Simulation summary

| compound | space group | system | method | remark | result | measured |
|---|---|---|---|---|---|---|
| Zr$_2$FeBiTe$_2$ | P$\bar{4}$m2, tetragonal | ε$_{biax}$ = +3% in the (001) plane | PBEsol | - | total magnetic moment per atom 0.3 μB/atom | - |
| PbAl$_2$GeO$_6$ | P$\bar{3}$m1, trigonal | - | LDA | doubtful: it includes the strain energy of another functional's geometry | E$_f$ -2.2 eV/atom | - |
| MnFePd | Cm | on the lattice of MnFeNi | PBE | - | avg. NN distance r$_{NN}$ 2.376 Å; average nearest-neighbor distance at the 12-coordinate Pd site 2.541 Å | - |
| Mn3CuAu2Sn2 | Amm2 | +2% uniaxial strain along [100], other dimensions held | PBE | - | avg. NN distance r$_{NN}$ 2.823 Å; shortest Au–neighbor distance in the first coordination shell 2.821 Å; distance from Au to its farthest first-shell neighbor 3.095 Å | - |
| RhCoAl$_4$ | P4/mmm, tetragonal | - | PBEsol | - | volumetric mass density 4.793 g cm⁻³; avg. NN distance r$_{NN}$ 2.461 Å; unit cell dimension a 4.153 Å; c 5.419 Å; average nearest-neighbor distance at the 10-coordinate Rh site 2.548 Å | - |
| WMoTe4 | P-6m2 | - | r2SCAN | - | calculated band gap E$_g$ 0.8 eV | - |
| Mn$_2$AsCl | P4mm, tetragonal | ε$_{biax}$ = -1.2% in the (001) plane | PBE | - | largest atomic spin magnetic moment 3.978 μ_B | - |
| rutile-type ZrO$_2$ | P4$_2$/mnm, tetragonal | - | SevenNet-0 (machine-learned potential) | - | total energy with respect to the P21/c structure 42.73 meV/atom | - |
| ordered PbS$_{0.75}$Te$_{0.25}$ | Cm, monoclinic | ordered, space group P1, 46% unlike pairs | LDA | doubtful: it includes the strain energy of another functional's geometry | E$_f$ -0.5 eV/atom | - |
| GeBi$_4$Te$_7$ | P$\bar{3}$m1, trigonal | - | r²SCAN+rVV10 | - | E$_f$ -0.2 eV/atom | formation enthalpy = -231.7 kJ/mol (powder, 298 K, EMF of concentration cells) |
| Ge2CO6 | C2 | - | MACE-MPA-0 (machine-learned potential) | without LO-TO splitting | ω$_{max}$(Γ) 954 cm-1 | - |
| Y$_2$O$_2$Te | I4/mmm, tetragonal | +2% biaxial strain parallel to (001), zero out-of-plane strain | PBE | - | effective mass of electrons 1.67 m_0 | - |
| HfNbSi2 | Pmmn | - | MACE-MPA-0 (machine-learned potential) | - | volume per atom 17 Å³/atom | - |
| Au5CuSn6 | P-3m1 | +1.6% biaxial strain in the (0001) plane | LDA | - | mean density of states in a window of roughly ±0.4 eV centred on E$_F$ 0.352 states/eV per atom | - |
| GaTe | - | sheet | MACE-MPA-0 (machine-learned potential) | without LO-TO splitting | ω$_{max}$(Γ) 239 cm-1 | - |
| VZrS2Se2 | - | sheet | PW91 | - | mean density of states in a window of roughly ±0.2 eV centred on E$_F$ 0.517 states/eV per atom; spin polarisation near the Fermi level 85.06 %; largest atomic spin magnetic moment 1.330 μ_B | - |